Calculated properties

| Formula | Symmetry | Case | Theory | Remark | Result | lab value |
|---|---|---|---|---|---|---|
| fluorite titanium dioxide | Fm-3m | - | DFT-PBEsol | - | formation energy -2.9 eV/atom | TiO2 (rutile, P42/mnm): formation enthalpy = -944 kJ/mol (298 K) |
| α-quartz germanium dioxide | P3221 | - | mBJ | - | electron effective mass 0.51 m_e | - |
| Ge2VSbSe5 | P3m1 | - | HSEsol | - | magnetic moment 0.2 μB/atom | - |
| 18H-SiC | P3m1 | +1% biaxial strain in the (11-20) plane | PET-MAD-S 1.6 (machine-learned potential) | - | volume 11 Å³/atom | unstrained SiC (24-layer polytype, R3m): volume = 10.37 Å³/atom (diffraction) |
| Zr3STe5 | P3m1 | -3% biaxial strain in the (0001) plane | optB86b-vdW | - | density of states within about 0.2 eV of the Fermi level 0.379 states/eV per atom | - |
| FeCd2ClBr5 | P3m1 | - | DFT-r2SCAN | - | density of states within about 0.2 eV of the Fermi level 0.366 states/eV per atom; spin polarisation near the Fermi level -100 %; largest spin moment on one atom 3.618 μB | - |
| W2MoHfSi5 | Cm | - | DFT-r2SCAN | - | density of states within about 0.2 eV of the Fermi level 0.048 states/eV per atom | - |
| FeGe2SeTe2 | P3m1 | - | MACE-MPA-0 (machine-learned potential) | not the ground state | lowest optical phonon at the zone centre (negative if imaginary) 43.21 cm⁻¹ | - |
| SnZnCu2O4 | P-3m1 | -0.8% biaxial strain in the (0001) plane | rigid-ion Morse (force field) | - | volume 13 Å³/atom | - |
| Au3AsSe3 | R3c | - | SevenNet-l3i5+D3(BJ) (machine-learned potential) | - | volume 23 Å³/atom | - |
| chalcopyrite lithium aluminum telluride | - | on the lattice of LiGaTe2 | DFT-PBE | without LO-TO splitting | highest zone-center phonon 329 cm-1 | - |
| InSc2Y3N6 | P3m1 | -0.5% biaxial strain in the (0001) plane | DFT-PBE | - | electron effective mass 0.31 m_e | - |